Computed values

- TiBr3, sheet, -1.5% uniaxial strain along a shortest lattice vector: r2SCAN largest spin moment on one atom 0.866 μB
- hexagonal GeRu<sub>4</sub>Si (P-6m2), at 4 GPa: PBEsol (remark: doubtful) largest spin moment on one atom 0.254 μB
- rhombohedral CrInO<sub>3</sub> (R3c), (11-20) biaxial strain, ε = +2%: r2SCAN largest spin moment on one atom 2.869 μB; vs measured: CrInO3 (Pnma): ordered moment = 2.5 μB (for Cr, at 1.5 K, by neutron diffraction, on a polycrystal)
- hexagonal AsFeMn (P-62m): PBEsol largest spin moment on one atom 3.110 μB; vs measured: AsFeMn (Cu2Sb type, P4/nmm): ordered moment = 3.6 μB (for Mn, M(II) site, mainly Mn)
- Mg3MnO4 (C2/m): r2SCAN largest spin moment on one atom 4.160 μB
- orthorhombic Br<sub>2</sub>Cr<sub>2</sub>IP (Pmm2): HSE06 largest spin moment on one atom 3.511 μB
- Na6MnCl8 (Fm-3m), -1.5% uniaxial strain along [110]: PBEsol largest spin moment on one atom 4.335 μB, energy relative to the unstrained cell 0.510 meV/atom, uniaxial stress, positive in tension -0.475 GPa
- trigonal As<sub>2</sub>CaMn<sub>2</sub> (P-3m1): PBE largest spin moment on one atom 3.626 μB
- monoclinic chromium thiophosphate (C2/m), (001) biaxial strain, ε = -2.25%: r2SCAN largest spin moment on one atom 2.735 μB; vs measured: unstrained CrPS4 (C2/m): ordered moment = 2.8 μB (for Cr, 3 K, neutron powder diffraction)
- orthorhombic silver ferrite (Cmcm), ε_[100] = +2%, uniaxial: vdW-DF-C09 largest spin moment on one atom 3.790 μB
- CrHf4NbN6 (P-3m1): HSEsol largest spin moment on one atom 2.425 μB
- hexagonal Ba<sub>3</sub>KO<sub>9</sub>Ru<sub>2</sub> (P6<sub>3</sub>/mmc): r2SCAN largest spin moment on one atom 1.179 μB
- LaNdTe<sub>6</sub>, isolated sheet: PBEsol largest spin moment on one atom 3.163 μB
- tetragonal Ba<sub>3</sub>O<sub>7</sub>V<sub>2</sub> (I4/mmm), using the Ba<sub>3</sub>Zr<sub>2</sub>O<sub>7</sub> cell parameters: HSE06 largest spin moment on one atom 0.800 μB
- hexagonal Ba<sub>3</sub>Cr<sub>2</sub>O<sub>9</sub>V (P6<sub>3</sub>/mmc): r2SCAN largest spin moment on one atom 2.470 μB
- tetragonal Al<sub>2</sub>GeNi<sub>9</sub> (P4/mmm), (100) biaxial strain, ε = +2.25%: r2SCAN largest spin moment on one atom 0.394 μB
- orthorhombic CoGeNa<sub>2</sub>O<sub>4</sub> (Pmn2<sub>1</sub>), (100) biaxial strain, ε = +2%: PBEsol largest spin moment on one atom 2.495 μB, energy relative to the unstrained cell 4.373 meV/atom, mean in-plane stress, positive in tension 2.835 GPa; vs measured: unstrained CoGeNa2O4 (phase not stated): ordered moment = 3 μB (for Co, 1.2 K)
- triclinic CaO<sub>14</sub>P<sub>4</sub>V<sub>2</sub> (P-1): PBE+U largest spin moment on one atom 1.910 μB
- KCrF3 (I4/mcm): vdW-DF-C09 largest spin moment on one atom 3.672 μB; vs measured: KCrF3 (C2/m): ordered moment = 3.34 μB (for Cr, at 10 K, by neutron diffraction, on a polycrystal)
- monoclinic HgMnS<sub>2</sub> (Cm): AM05 largest spin moment on one atom 4.181 μB
- Na2MnGeS4 (I-42m): LDA largest spin moment on one atom 4.558 μB
- MnP-type iron arsenide: PBEsol largest spin moment on one atom 0.911 μB; vs measured: ordered moment = 0.51 μB (MnP type, for Fe, double-helix order)
- ramsdellite manganese dioxide (Pnma): LDA largest spin moment on one atom 2.241 μB; vs measured: MnO2 (P42/mnm): ordered moment = 2.34 μB (for Mn)
- orthorhombic AsBiCo<sub>2</sub>O<sub>6</sub> (Cmcm): PBE+U largest spin moment on one atom 2.720 μB